DFT results

In the lab, Cs2AgInCl6 (Fm-3m) at ambient pressure shows a highest zone-centre phonon of 298 cm⁻¹ (powder, Raman spectroscopy). We ran DFT-PBE on cubic caesium silver indium chloride (at 0.5 GPa) (remark: without LO-TO splitting) and found that its top optical phonon is 262 cm⁻¹.